Q: What does DFT (r2SCAN) give for AgLaO<sub>2</sub> [No. 166]?
A: The lattice constant a is 3.820 Å, the c lattice constant is 18.46 Å, the calculated density is 5.953 g/cm3 and the mean nearest-neighbour (NN) spacing is 2.138 Å.

Task: estimate the DFT (r2SCAN) result for TaCoAl5 [P4/mmm].
Answer: lattice constant a 4.041 Å, c lattice constant 6.493 Å, calculated density 5.871 g/cm3 and mean nearest-neighbour (NN) spacing 2.517 Å

Task: estimate the hybrid DFT (HSE06) result for CsKNaSb [No. 164] (-1.5% [11-20] uniaxial strain).
Answer: lattice constant a 5.693 Å, c lattice constant 12.06 Å, calculated density 3.139 g/cm3, mean nearest-neighbour (NN) spacing 3.510 Å, shortest Cs–X distance (X in the first shell) 3.870 Å and distance from cesium to the furthest atom in its first coordination sphere 4.480 Å

Task: estimate the DFT (r2SCAN) result for Sn<sub>3</sub>Ge<sub>2</sub>Si [No. 119].
Answer: lattice constant a 4.308 Å, c lattice constant 18.26 Å, calculated density 5.189 g/cm3 and mean nearest-neighbour (NN) spacing 2.632 Å

Q: What does DFT (r2SCAN) give for CdHg3STe3 [Amm2] (+0.8% biaxial strain in the (001) plane)?
A: The lattice constant a is 4.561 Å, the unit-cell edge length b is 9.142 Å, the c lattice constant is 12.67 Å, the calculated density is 7.098 g/cm3, the mean nearest-neighbour (NN) spacing is 2.712 Å and the shortest S–X distance (X in the first shell) is 2.623 Å.

Q: What does DFT (r2SCAN) give for hexagonal tungsten trioxide [No. 191]?
A: The lattice constant a is 7.381 Å, the c lattice constant is 3.797 Å, the calculated density is 6.446 g/cm3, the mean nearest-neighbour (NN) spacing is 1.900 Å and the average distance between O and its 2 nearest neighbours is 1.900 Å.
In the lab, it shows a = 7.298, c = 3.899 Å (powder, diffraction). In the lab, WO3 (P21/c) shows a density of 7.16 g/cm³ (crystalline, approximate).

Q: What does DFT (r2SCAN) give for TaMo<sub>4</sub> [No. 166]?
A: The lattice constant a is 4.494 Å, the c lattice constant is 13.75 Å, the calculated density is 11.70 g/cm3 and the mean nearest-neighbour (NN) spacing is 2.729 Å.

Task: estimate the DFT (r2SCAN) result for Ba<sub>2</sub>NF [No. 166].
Answer: lattice constant a 3.992 Å, c lattice constant 19.89 Å, calculated density 5.582 g/cm3 and mean nearest-neighbour (NN) spacing 2.797 Å

Task: estimate the DFT (r2SCAN) result for La<sub>2</sub>Ag<sub>2</sub>O<sub>5</sub> [No. 12] (ε<sub>biax</sub> = -3% in the (100) plane).
Answer: lattice constant a 13.29 Å, unit-cell edge length b 4.124 Å, c lattice constant 5.071 Å, calculated density 7.193 g/cm3, mean nearest-neighbour (NN) spacing 2.152 Å and shortest La–X distance (X in the first shell) 2.397 Å

Task: estimate the DFT-PBEsol result for Sn₂SSeTe₂ [C2].
Answer: lattice constant a 12.98 Å, unit-cell edge length b 6.324 Å, c lattice constant 4.655 Å, calculated density 5.562 g/cm3, mean nearest-neighbour (NN) spacing 2.614 Å and conventional-cell β 109.4 °

Q: What does DFT (r2SCAN) give for L12 Pt<sub>3</sub>In (+1.5% [111] uniaxial strain)?
A: The lattice constant a is 4.022 Å, the calculated density is 17.87 g/cm3, the mean nearest-neighbour (NN) spacing is 2.825 Å, the shortest In–X distance (X in the first shell) is 2.825 Å, the distance from indium to the furthest atom in its first coordination sphere is 2.863 Å and the mean ε<sub>trans</sub> is -0.458 %.
As measured, unstrained Pt3In (Pm-3m) has a = 3.988 Å (diffraction). As measured, unstrained Pt3In (yixunite, Pm-3m) has a density of 18.33 g/cm³.

Task: estimate the hybrid DFT (HSE06) result for BeCu<sub>2</sub>SiSe<sub>4</sub> [No. 121].
Answer: lattice constant a 5.303 Å, c lattice constant 11.32 Å, calculated density 5.008 g/cm3, mean nearest-neighbour (NN) spacing 2.314 Å and average distance between Cu and its 4 nearest neighbours 2.409 Å

Task: estimate the hybrid DFT (HSE06) result for Mg<sub>2</sub>Sc<sub>2</sub>MoWO<sub>8</sub> [No. 12] (-0.75% [010] uniaxial strain) (remark: not the ground state).
Answer: lattice constant a 10.61 Å, unit-cell edge length b 6.266 Å, c lattice constant 5.854 Å, calculated density 5.571 g/cm3, mean nearest-neighbour (NN) spacing 2.011 Å and shortest O–X distance (X in the first shell) 1.963 Å

Q: What does hybrid DFT (HSE06) give for rock-salt scandium nitride [No. 225] (+3% [111] uniaxial strain)?
A: The lattice constant a is 4.521 Å, the calculated density is 4.240 g/cm3, the mean nearest-neighbour (NN) spacing is 2.261 Å, the shortest N–X distance (X in the first shell) is 2.261 Å, the distance from nitrogen to the furthest atom in its first coordination sphere is 2.261 Å and the mean ε<sub>trans</sub> is -0.430 %.
As measured, unstrained ScN (Fm-3m) has a = 4.498 Å (powder X-ray diffraction) and a density of 4.2 g/cm³.

Q: What does hybrid DFT (HSE06) give for CsRb2KH4 [P4/mmm]?
A: The lattice constant a is 6.072 Å, the c lattice constant is 6.064 Å, the calculated density is 2.577 g/cm3, the mean nearest-neighbour (NN) spacing is 3.032 Å, the shortest H–X distance (X in the first shell) is 3.032 Å and the distance from hydrogen to the furthest atom in its first coordination sphere is 3.036 Å.

Q: What does DFT (r2SCAN) give for BaTiN2 [P4/nmm]?
A: The lattice constant a is 3.985 Å, the c lattice constant is 8.040 Å, the calculated density is 5.546 g/cm3 and the mean nearest-neighbour (NN) spacing is 2.136 Å.